Computed values

DFT (PBEsol) gives MnRuAs in P-62m (at 1.5 GPa) an average DOS within approximately ±0.2 eV of the Fermi level of 0.524 states/eV per atom, a DOS spin polarization near E_F of -27.76 % and a largest single-site spin moment (m_max) of 3.502 μB. DFT (PBEsol) predicts that LiRhNiBi in F-43m has an average DOS within approximately ±0.2 eV of the Fermi level of 0.807 states/eV per atom and a ⟨v_F⟩ of 3.797 10⁵ m/s. HSE06 hybrid DFT predicts that beta-magnesium arsenide has a calculated band gap of 1.5 eV. Experiment gives Mg3As2 (cubic, Ia-3) a band gap of 2.6 eV. rev-vdW-DF2 predicts that alpha-molybdenum trioxide (+2% [100] uniaxial strain) has a lattice parameter a of 14.42 Å, a b lattice parameter of 3.697 Å, a lattice parameter c of 3.896 Å, a D_calc of 4.604 g/cm3, a mean nearest-neighbour (NN) spacing of 1.770 Å and a d_min(Mo–first shell) of 1.684 Å. Experimentally, MoO3 (orthorhombic layered alpha, Pnma) has a = 3.958, b = 13.864, c = 3.698 Å (powder XRD, on the paper's own axes). Experimentally, unstrained MoO3 (molybdite, orthorhombic, Pnma) has a density of 4.692 g/cm³ (294 K). r2SCAN meta-GGA gives α-quartz SiO2 in P3221 (+2.4% biaxial strain in the (0001) plane) a V/N of 13 A^3/atom. Experiment gives unstrained SiO2 (P3221) a volume of 12.55 Å³/atom (diffraction). SevenNet-l3i5 (machine-learned potential) gives Sc2GaN3 in P-3m1 (at 3 GPa) a V/N of 11 A^3/atom. PBE0@PBE predicts that K4ZnAsP in R3m (-1.5% [11-20] uniaxial strain) has a calculated minimum direct band gap of 2.195 eV. MACE-MPA-0 (machine-learned potential) predicts that LaLuSc2O6 in P-3m1 has a G_VRH of 61.14 GPa, a polycrystalline Young's modulus (Hill) of 160.7 GPa, an elastic stiffness c11 of 217.0 GPa, an elastic stiffness c12 of 113.6 GPa, an elastic stiffness c13 of 108.2 GPa and an elastic stiffness c33 of 202.6 GPa.